| Compound | Symmetry | Case | Theory | Result | observed |
|---|---|---|---|---|---|
| SrSi₄O₉ | C2 | - | GW (G₀W₀@PBEsol) | calculated smallest direct gap 7.124 eV | - |
| RbAgZnO₂ | I4mm | on the lattice of RbKZnO2 | HSE | calculated band gap 1.51 eV | - |
| Sr₂PdPt | R3m | - | PET-MAD-S 1.6 (machine-learned potential) | volume 33.9 Å³ per atom | - |
| Ca₂MgN₂ | C2/m | -0.5% biaxial strain in the (001) plane | MACE-MPA-0 (machine-learned potential) | lowest optical phonon at the zone centre (negative if imaginary) 139.5 cm⁻¹ | - |
| MgNiCuZn | F-43m | at 5 GPa | GGA-PBEsol | density of states within about 0.2 eV of the Fermi level 0.398 states/eV per atom; mean Fermi velocity 8.082 10⁵ m/s | - |
| ZrIr₂Zn | Fm3̄m | - | SOGGA | volume 15.3 Å³ per atom | - |
| PtPd2 | P-3m1 | +2% biaxial strain in the (0001) plane | HSE | volume 15.2 Å³ per atom | - |
| Hf₂Ru | P4/mmm | - | r²SCAN | lowest optical phonon at the zone centre (negative if imaginary) 65.85 cm⁻¹ | - |
| CuAgB2S4 | I-4 | -1.2% biaxial strain in the (100) plane | PBEsol+U | volume 14.6 Å³ per atom | - |
| CsLiGeF₆ | P312 | -1.5% biaxial strain in the (0001) plane | HISS | volume 16.6 Å³ per atom | - |
| ReMo₂S₅Te | Cm | - | revTPSS | density of states within about 0.4 eV of the Fermi level 0.492 states/eV per atom | - |
| MgLu₂GeO₆ | R3̄ | - | GGA-PBEsol | long-wavelength refractive index (mean over directions) 2.060; birefringence (extraordinary less ordinary index) -0.030 | - |
| MgLaCuZn | F4̄3m | - | WC | density of states within about 0.2 eV of the Fermi level 0.480 states/eV per atom; mean Fermi velocity 4.453 10⁵ m/s | - |
| TiRu₅Si₄ | P4/mmm | - | GGA-PBEsol | volume 12.7 Å³ per atom | - |
| MgCdZnSe₂S | P1 | - | HISS | hole mass (harmonic mean over directions) 0.424 m_e; energy of mixing from MgCdZnSe3 and MgCdZnS3 in the Cm structure 0.490 meV/atom | - |
| MgO (magnesium oxide) | P3m1 | +2.4% shear strain between [1-100] and [11-20] | r²SCAN | calculated smallest direct gap 4.280 eV | unstrained MgO (Fm-3m): band gap 7.8 eV |